compound, symmetry, system, functional, result, measured
Na2PdH6, Fm-3m, -, HSE06 hybrid DFT, computed Eg^dir 4.737 eV; directionally averaged hole effective mass (harmonic mean) 0.959 m_0, -
BrK3O, "P4/mbm, #127", "(101) facet, 10.6 Å film", HSE06 hybrid DFT, computed Eg^dir 1.460 eV, -
SrTaF7, P21/m, "(010) surface, 14.4 Å film", HSE12s, computed Eg^dir 8.116 eV, -
Br2CuLi4N, "Immm, #71", "(100) facet, 7.3 Å film", HSE06 hybrid DFT, computed Eg^dir 1.754 eV, -
CuInMgTe3, "Cm, #8", -, HSE06 hybrid DFT, computed Eg^dir 1.419 eV, -
InSb5Te9, "Cm, #8", -, HSE06+D3, computed Eg^dir 0.727 eV, -
CaSiN2, I-42d, -, HSE06 hybrid DFT, computed Eg^dir 5.552 eV; directionally averaged hole effective mass (harmonic mean) 1.220 m_0, "CaSiN2 (Pbca): optical gap = 4.5 eV (at an unstated temperature, by diffuse reflectance)"
Ge5Si, "P21/m, #11", "(001) facet, 9.7 Å film, hydrogen-capped", r2SCAN+SOC, computed Eg^dir 0.875 eV, -